Computed values

- NaScS2 (R-3m), -1.5% uniaxial strain along [11-20]: hybrid DFT (HSE06) calculated energy gap 2.56 eV
- Pb3SeO6 (R-3): hybrid DFT (HSE06) enthalpy of formation -0.86 eV atom⁻¹
- H1 Na1 Te1 (P4/nmm): BEEF-vdW (remark: doubtful: it relaxed to a cell whose proportions differ from the given one's by over 8%) enthalpy of formation -0.36 eV atom⁻¹
- HgGaSe2 (I4/mcm), at 8 GPa: GAM average DOS within approximately ±0.2 eV of the Fermi level 0.427 states/eV per atom
- Co1 Hf4 Ru3 (Pmmm), -1% biaxial strain in the (001) plane: DFT-LDA calculated energy gap 0.00 eV
- In1 Sb1 (P6_3/mmc), at 1 GPa: hybrid DFT (HSE06) (remark: doubtful) Fermi-surface average of vF 10.36 10⁵ m/s
- Zr4PSe5 (C2/m), +2.4% biaxial strain in the (001) plane: hybrid DFT (HSE06) average DOS within approximately ±0.2 eV of the Fermi level 0.261 states/eV per atom, strain-induced change in total energy 12.90 meV atom⁻¹, ⟨σ∥⟩ (tension positive) 3.571 GPa
- Y2Al3Si2 (C2/m), -1.2% biaxial strain in the (100) plane: DFT (r2SCAN) cell volume per atom 18.7 Å³ per atom [experiment: unstrained Y2Al3Si2 (C2/m): volume 19.11 Å³/atom (293 K, diffraction)]
- Al1 Ga4 In1 N8 Y2 (Amm2): TASK electron effective mass 0.24 mₑ
- Ca1 I4 Sn1 (C2/m): r2SCAN+rVV10 directionally averaged hole effective mass (harmonic mean) 0.658 mₑ, VRH shear modulus G 7.55 GPa, VRH Young's modulus 19.23 GPa, Poisson's ratio νH in the Hill approximation 0.274
- As5 Ga1 In5 N1 (Cm), at 6 GPa: DFT (r2SCAN) distance from indium to the furthest atom in its first coordination sphere 2.645 angstrom, relative volume variation -7.528 %
- CrB-type VB (Cmcm), -2.25% uniaxial strain along [100]: SCAN+rVV10 average DOS within approximately ±0.2 eV of the Fermi level 0.282 states/eV per atom, Fermi-surface average of vF 4.326 10⁵ m/s, strain-induced change in total energy 7.512 meV atom⁻¹, uniaxial stress σ (positive in tension) -11.77 GPa
- Mg1 Se1 Te3 Zn3 (R3m): SG4 electron effective mass 0.11 mₑ
- C6H8Cl2N2Ni (P2/c): DFT (PBEsol) electron effective mass 2.21 mₑ
- MgLu2O4 (Cmce): SevenNet-l3i5 (machine-learned potential) lowest zone-centre optic mode frequency (negative when imaginary) -153.1 1/cm
- Ba1 Sb2 Zn1 (P4/nmm), +0.8% biaxial strain in the (001) plane: HSE12s average DOS within approximately ±0.2 eV of the Fermi level 0.104 states/eV per atom, strain-induced change in total energy 1.185 meV atom⁻¹, ⟨σ∥⟩ (tension positive) 0.755 GPa